DFT results

B$_6$O (boron suboxide) (space group R$\bar{3}$m)
functional: revTPSS
calculated bandgap: 1.71 eV

orthorhombic ReMo$_{2}$WS$_{8}$ (space group Pmm2, no. 25), +2% [100] uniaxial strain
functional: revPBE
calculated bandgap: 0.00 eV

N$_2$P$_2$Ti$_3$ (space group P2$_1$/m)
functional: HSE06 hybrid DFT
calculated bandgap: 0.00 eV

BrCl$_4$Li$_5$ (space group Immm), biaxially strained by -1.2% in the (010) plane
functional: GLLB-SC
calculated bandgap: 9.31 eV

PbAl2HfO6 (space group P4/mmm)
functional: HSEsol
calculated bandgap: 3.20 eV

ZrNBr (zirconium nitride bromide), 2D sheet, ε$_{biax}$ = +2% in plane
functional: HSE06@PBE
calculated bandgap: 2.93 eV

BrGa$_2$P (space group R3m)
functional: HSE06@PBE
calculated bandgap: 1.73 eV

Al$_2$CoIr (space group P4/mmm)
functional: GGA-PBE
calculated bandgap: 0.00 eV

Ag$_5$Cl$_2$PS$_4$ (space group Amm2), biaxially strained by -0.8% in the (010) plane
functional: HSE06@PBE
calculated bandgap: 2.52 eV
lab value: unstrained Ag5Cl2PS4 (Amm2): band gap = 2.71 eV (powder, UV-vis-NIR diffuse reflectance)

CrMoN$_3$Ti (space group P3m1), at 6 GPa
functional: GGA-PBEsol
calculated bandgap: 0.00 eV

rutile SnO2 (space group P42/mnm), +2% biaxial strain in the (110) plane
functional: HSEsol
calculated bandgap: 2.33 eV
lab value: SnO2 (P42/mnm): band gap = 3.6 eV (n-type)

rhombohedral CuO$_2$Sc, at 1.5 GPa
functional: DFT-LDA
calculated bandgap: 2.17 eV
lab value: CuO2Sc (3-layer polytype, R-3m) at ambient pressure: optical gap = 3.88 eV (powder, UV-vis absorption spectra)

Si$_2$Sn$_3$ (space group Cm)
functional: B3LYP
calculated bandgap: 0.97 eV

MnTe (manganese(II) telluride) (space group Fm$\bar{3}$m), biaxially strained by +1.5% in the (111) plane
functional: RPBE
remark: not the ground state
calculated bandgap: 0.00 eV
lab value: unstrained MnTe (NiAs type, P63/mmc): band gap = 1.3 eV

Bi$_2$GeS$_2$Te$_2$, 2D sheet
functional: RPBE
calculated bandgap: 0.18 eV

GaMg$_3$P (space group Pm$\bar{3}$m)
functional: GGA-PBEsol
calculated bandgap: 0.00 eV

AuGa4 (space group Ccce)
functional: GGA-PBEsol
calculated bandgap: 0.00 eV

zircon thorium germanate, -2% [100] uniaxial strain
functional: r2SCAN meta-GGA
calculated bandgap: 4.59 eV

Mo$_2$SSe$_2$Te (space group P3m1), ordered P3m1 structure with 31% unlike-atom pairs
functional: HSE03
calculated bandgap: 0.64 eV

Ga4Se3S (space group P3m1)
functional: HSE06 hybrid DFT
calculated bandgap: 1.85 eV

SSe$_3$Zr$_2$ (space group P3m1), with the lattice vectors of Sn$_2$SSe$_3$
functional: GW (G₀W₀@PBE)
calculated bandgap: 0.96 eV

AsB$_3$PSb (space group P3m1)
functional: HSE06@PBE
calculated bandgap: 1.08 eV

BaGeO$_2$, 2D sheet
functional: HSE06 hybrid DFT
calculated bandgap: 2.60 eV

AlInN$_2$ (space group P4/mmm), at 3 GPa
functional: DFT-LDA
calculated bandgap: 1.31 eV
lab value: Al0.5In0.5N (alloy, wurtzite, P63mc): optical gap = 2.56 eV (film, sputtered on sapphire, degenerate n-type 10^20-10^21 cm-3, Burstein-Moss shifted)